First-principles data

SevenNet-0 (machine-learned potential) gives the zinc cobalt nitride Zn3CoN [P4/mmm] (+1% uniaxial strain along [001]) an E_strained − E_unstrained of 0.621 meV atom⁻¹ and an axial stress under uniaxial loading (tensile positive) of 1.631 GPa. PET-OMat-S+D3(BJ) (machine-learned potential) gives the magnesium vanadium iodide MgVI4 [P2/m] a cell volume per atom of 32 Å³ per atom. PET-MAD-S 1.6 (machine-learned potential) gives Al5P2AsN2 [I-4m2] an elastic constant C44 of 78.74 GPa, a Poisson's ratio (Voigt–Reuss–Hill average) of 0.273, an empirically estimated Vickers hardness of 9.608 GPa, a longitudinal wave speed cL in a polycrystal of 8.106 km s⁻¹, an aggregate shear-wave velocity VS of 4.532 km s⁻¹ and a Debye temperature from elastic constants of 595.2 K. HSE06 gives Ca2V2O7 [P-1] a computed band gap of 4.5 eV. In the lab, it shows a band gap of 2.67 eV (powder, UV-visible absorption edge). r2SCAN gives Sc4ZrTi3In4 intermetallic [C2/m] (remark: doubtful: the reference from which the result counts may be unsound) a ScZrIn–ScTiIn mixing energy (P63/mmc endmembers as reference) of -3.755 meV atom⁻¹. HSE06 predicts that ZrSnO4 [Pc] has a computed band gap of 4.9 eV. r²SCAN+rVV10 gives HfFeGa5 [P4/mmm] an E_form of -0.3 eV per atom. PBEsol predicts that the palladium cobalt nickel germanide Pd2Co5NiGe4 [Fmm2] has a lowest q = 0 optical phonon frequency ν_opt (minus sign if imaginary) of 43.75 cm-1. r2SCAN predicts that ZrO2 [P42/nmc] (-2% biaxial strain in the (100) plane) has a unit cell dimension c of 5.121 Å, a mass density of 6.182 g cm⁻³, an average nearest-neighbor distance of 2.077 Å, a minimum first-shell coordination distance d_min of Zr of 2.065 Å, a maximum first-shell bond length around zirconium of 2.100 Å and a (100) out-of-plane strain of 1.587 %. When unstrained ZrO2 (tetragonal, P42/nmc) is measured, a = 3.598, c = 5.152 Å and the density is 6.05 g/cm³ (ceramic, Y2O3-stabilised (Y-TZP)). LDA gives Si2GeAl [Cm] an E_form of 0.2 eV per atom. r2SCAN gives Rb2InSbTe4 [P2/m] (remark: doubtful: two programs disagree under PBEsol) a harmonic average of the effective mass of holes over crystal directions of 0.833 m_e. r2SCAN predicts that CuSc2O [R3m] (+3% biaxial strain in the (0001) plane) has a (0001) out-of-plane strain of -2.409 %. PBEsol predicts that the tungsten germanide W7Ge [Pm-3] (on the lattice of V7Ge) has an intrinsic resistivity at 300 K of 24 μΩ·cm. TM gives the palladium silicide Pd3Si2 [R-3m] (-1.2% biaxial strain in the (0001) plane) (remark: doubtful) an E_strained − E_unstrained of 3.923 meV atom⁻¹. HSE03 predicts that the scandium niobium vanadium silicide Sc2NbVSi2 [P-4m2] has a DOS near EF (about ±0.4 eV) of 0.480 states/eV per atom and a spin polarisation near the Fermi level of 16.74 %. TPSS predicts that LiAgPbSnS2Se2 [P1] (remark: doubtful) has an electron effective mass of 0.56 m_e.